How well do first-principles methods describe NdBi2O4Cl (P4/mmm)?

Lattice constant c: calculated: PBEsol 8.838 Å | expt.: 8.988 Å (diffraction)
Lattice constant a: calculated: PBEsol 3.899 Å | expt.: 3.908 Å (diffraction)
Volume: calculated: PBEsol 16.8 Å³/atom; BEEF-vdW 18.17 Å³/atom; r2SCAN 17.5 Å³/atom; MACE-MPA-0 (machine-learned potential) 18.11 Å³/atom; HSE06 17.47 Å³/atom; PBE 18.06 Å³/atom; r²SCAN+rVV10 17.17 Å³/atom | expt.: 17.16 Å³/atom (diffraction)